Calculated properties

Compound; Symmetry; Method; Mean atomic volume [Å^3/atom]; lab value
Cd5TeS4; I-4m2; HSE06+D3; 26.1; -
V2NiGa; Immm; r2SCAN; 12.8; -
Nb2VC2; R3m; r2SCAN; 12.1; -
Cu2Cr3TiSe8; R-3m; r2SCAN; 20.2; -
delafossite copper indium oxide; R-3m; r2SCAN; 13.7; volume 13.60 Å³/atom (diffraction)
ZrNbC2; I41/amd; r2SCAN; 12.1; -
BaPd2Sb2; P4/nmm; r2SCAN; 24.6; -
LaCu9Ga2; I4_1/amd; r2SCAN; 14.1; -
Th2NiC2; I4/mmm; r2SCAN; 17.5; -
SrCu2GeSe4; Ama2; r2SCAN; 23.9; -
Hf4N; Pm-3m; r2SCAN; 18.2; -
Mg8Mn3O11; R-3m; r2SCAN+U; 9.8; -
Ca5Ge3; I4/mcm; r2SCAN; 27.4; volume 27.69 Å³/atom (diffraction)
Na8BeAl4Si7O24Cl2; P-4; r2SCAN; 15.0; -
Mg8Ga; I4/mmm; r2SCAN; 21.4; -
LiHgCl3; Pnma; r2SCAN+rVV10; 23.4; -
Li3Zn2Sn4; P6_3/mmc; r2SCAN+rVV10; 21.3; volume 21.82 Å³/atom (293 K, diffraction)
Zr2PtSi2; Immm; r2SCAN; 16.9; -
Ag2CdSiSe4; I-42m; r2SCAN+rVV10; 25.3; -
Na5SbO5; C2/m; r2SCAN; 12.9; -
MgBeTe2; I-42d; r2SCAN; 27.7; -
CoNiPt2; P4/mmm; r2SCAN; 13.3; -
tetragonal diplatinum silicide; -; PBEsol; 15.3; volume 15.49 Å³/atom (diffraction)
MnFe2O4; Imma; r2SCAN+U; 11.0; MnFe2O4 (Fd-3m): volume 10.96 Å³/atom (diffraction)
In4SbSe3; I4/mmm; r2SCAN+rVV10; 25.4; -
BaAlBO4; P2_1/c; r2SCAN; 14.9; -
PtSeO4; P42/m; r2SCAN; 14.8; -
In2SnS; I-42d; HSE06+D3; 29.6; -
Sc4Co7Ge6; Im-3m; r2SCAN; 14.0; -
Sc3ZrCu2; P4/mmm; r2SCAN; 19.2; -
HoPO4; I41/amd; r2SCAN+rVV10; 11.7; volume 11.86 Å³/atom (diffraction)
Sc3AsTe2; R-3m; r2SCAN+rVV10; 23.5; -